DFT results

VIr3 (Pm-3m, #221), 9 GPa; DFT (r2SCAN); volume per atom 13.5 Å³ per atom [experiment: VIr3 (Pm-3m) at ambient pressure: volume 13.85 Å³/atom (diffraction)]